Simulation summary

With r²SCAN, we obtain for chalcopyrite CuBSe2 (I-42d) a r2SCAN gap without the coupling of 1.71 eV.

Experimentally, KLuS2 (R-3m) has an optical gap of 4.03 eV (at room temperature, by photoluminescence excitation, on Eu-doped single-crystalline platelets). Calculations on potassium lutetium sulfide (R-3m) with r²SCAN yield a r2SCAN gap without the coupling of 2.70 eV.

Calculations on TlIn2NpO8 (Cmmm) with r²SCAN yield a r2SCAN gap without the coupling of 0.98 eV.

Calculations on CsTaSiS5 (P-1) with r²SCAN yield a r2SCAN gap without the coupling of 1.19 eV.

With r²SCAN, we obtain for C17H15NO5 (P-1) a r2SCAN gap without the coupling of 2.66 eV.

With r²SCAN, we obtain for C12H12O4 (C2/m) a r2SCAN gap without the coupling of 4.77 eV.

With r²SCAN, we obtain for TlSrPS4 (Pnma) a r2SCAN gap without the coupling of 2.25 eV.

Calculations on C16H22Cl2N2O6PdS2 (P-1) with r²SCAN yield a r2SCAN gap without the coupling of 2.71 eV.

Calculations on Rb2KSbSe4 (I-42m) with r²SCAN yield a r2SCAN gap without the coupling of 1.87 eV.

Calculations on KC3O4N3 (C2/m) with r²SCAN yield a r2SCAN gap without the coupling of 1.11 eV.

Calculations on CsZrSe2F (P21/m) with r²SCAN yield a r2SCAN gap without the coupling of 1.61 eV.

With r²SCAN, we obtain for PbMgGe2Cl8 (P-1) a r2SCAN gap without the coupling of 3.72 eV.

With r²SCAN, we obtain for Sr2Ti7O16 (R-3) a r2SCAN gap without the coupling of 2.97 eV.

Calculations on Na2Cd3Si3O10 (C2/c) with r²SCAN yield a r2SCAN gap without the coupling of 3.16 eV.

With r²SCAN, we obtain for Na2ZrBr6 (P-31m) a r2SCAN gap without the coupling of 3.12 eV.

With r²SCAN, we obtain for Tl2CuPaSe4 (P2/m) a r2SCAN gap without the coupling of 0.17 eV.

With r²SCAN, we obtain for Sr3Sc2O6 (I4/mmm) a r2SCAN gap without the coupling of 3.03 eV.

Calculations on Cs2Ru(NO)(C2O4)Cl3 (P-1) with r²SCAN yield a r2SCAN gap without the coupling of 2.15 eV.

Calculations on CsPb2BiBr8 (P2/m) with r²SCAN yield a r2SCAN gap without the coupling of 2.58 eV.

Calculations on C18H18O4 (P-1) with r²SCAN yield a r2SCAN gap without the coupling of 3.12 eV.

Calculations on Sr6As2PI3 (C2/m) with r²SCAN yield a r2SCAN gap without the coupling of 1.80 eV.

Calculations on ordered Cs1.5Rb1.5Bi (P3m1) with r²SCAN yield a r2SCAN gap without the coupling of 0.22 eV.

With r²SCAN, we obtain for KBaNbS4 (Pnma) a r2SCAN gap without the coupling of 2.39 eV.

Calculations on LiPbRhF6 (P-31c) with r²SCAN yield a r2SCAN gap without the coupling of 2.31 eV.

With r²SCAN, we obtain for CsLiAc2S4 (Cmcm) a r2SCAN gap without the coupling of 2.55 eV.

Calculations on TlS3Cl (P-1) with r²SCAN yield a r2SCAN gap without the coupling of 2.20 eV.

With r²SCAN, we obtain for C17H18O4 (Cc) a r2SCAN gap without the coupling of 2.69 eV.

Calculations on Rb3KCd2H8 (P-3m1) with r²SCAN yield a r2SCAN gap without the coupling of 4.22 eV.

With r²SCAN, we obtain for Na3Ca2PaO6 (C2/m) a r2SCAN gap without the coupling of 3.89 eV.

Calculations on FrPd2S3 (R-3m) with r²SCAN yield a r2SCAN gap without the coupling of 1.19 eV.

With r²SCAN, we obtain for PtN2Se2 (C2/m) a r2SCAN gap without the coupling of 1.60 eV.

With r²SCAN, we obtain for Cs3Sn2Br3Cl4 (Immm) a r2SCAN gap without the coupling of 1.09 eV.